Calculated properties

In2Se5(100) surface [I4/m, No. 87], 7.3 Å thick film by HSE => calculated band gap 2.73 eV
Rb4TiVF10 [C2/m, No. 12] by GAM (remark: doubtful: it includes the strain energy of another functional's geometry) => energy of formation -2.99 eV/atom
CaPt2GeSi(100) surface [P4/nmm, No. 129], 10.6 Å thick film by GGA-PBEsol => density of states within about 0.2 eV of the Fermi level 0.399 states/eV per atom
ordered CdS0.375Se0.625 [P3m1, No. 156] by r²SCAN => calculated widest gap near the Fermi level 1.164 eV, calculated gap between filled and empty levels 1.164 eV
ZrSn2S6 [P-31m, No. 162], two-dimensional (2D) nanosheet, 1-layer slab by rVV10 => electron affinity 6.15 eV
24R-SiC by HSE => calculated widest gap near the Fermi level 2.615 eV, calculated gap between filled and empty levels 2.615 eV; vs experimental value: band gap = 2.73 eV (24R, 8 K, exciton energy gap)
Sc4PtAu3 [Pmmm] by HSE => density of states within about 0.4 eV of the Fermi level 0.495 states/eV per atom
Ti6FeGe2 [P-62m, No. 189] by GGA-PBEsol => lattice constant a 7.130 Å, lattice constant c 3.111 Å
Mg4Pt2GaGe, film, in (11-20) orientation,, thickness: approx. 11 Å, indexing: ordered cell by HISS => calculated band gap 0.00 eV
MgRuRhSi(110) surface [F-43m, No. 216], 8.4 Å thick film by GGA-PBEsol => calculated band gap 0.00 eV
Pt2CuIn4 [R-3m, No. 166], substitutional silver impurity at the platinum site, 1/8 substitution by GGA-PBEsol => substitution energy 1.20 eV
ZnO2 [Pa-3] by mTASK => calculated band gap 4.03 eV; vs experimental value: ZnO2 (Pa-3): band gap = 4.6 eV (nanostructure, optical absorption)
PdF4 [Cmce, No. 64], two-dimensional (2D) nanosheet, 3 ML by rev-vdW-DF2 => density of states within about 0.2 eV of the Fermi level 0.554 states/eV per atom
ordered Cd0.4Zn0.6Se(100) surface [I-4m2, No. 119], 6.1 Å thick film by r²SCAN+D3(BJ)-ATM => electron affinity 3.83 eV
Ti2TaMo6(010) surface [C2/m, No. 12], 19.8 Å thick film by optB88-vdW => calculated band gap 0.00 eV
Na2MgAlF7 weberite, neutral fluorine vacancy defect (next to 1 Al), 44-atom supercell by HSE => calculated widest gap near the Fermi level 6.473 eV, calculated gap between filled and empty levels 1.578 eV, net spin moment of the cell 1 μB, largest spin moment on one atom 0.046 μB
SrCaPdGa(010) surface [Amm2, No. 38], 10.9 Å thick film by r²SCAN => mean distance to the nearest neighbour 2.807 Å, distance between the film's outermost nuclei 8.748 Å, shortest distance between two atoms 2.475 Å
Ba2SrMg3O6 [C2] by r²SCAN (remark: doubtful) => hole mass (harmonic mean over directions) 3.328 m_e
SrSnS3(11-20) surface [R-3, No. 148], 13.6 Å thick film by MACE-MPA-0+D3(BJ) (machine-learned potential) => surface energy 0.46 J/m2
Cd3Al2GaAs3Se3 [Cm, No. 8] by OFR2 => energy of formation -0.56 eV/atom
TiNb5 [C2/m, No. 12], substitutional hafnium impurity at the titanium site, 1/4 substitution by r²SCAN => density of states within about 0.4 eV of the Fermi level 1.385 states/eV per atom
Bi5Sb3O14 [P-1] by r²SCAN => energy of formation -1.37 eV/atom
CdBr2, substitutional thallium impurity at the cadmium site in a sheet, 1/12 substitution by HSE => electron affinity 5.81 eV
La3ZnIn2(10-10) surface [P-3m1, No. 164], 14.1 Å thick film by HSE => calculated band gap 0.00 eV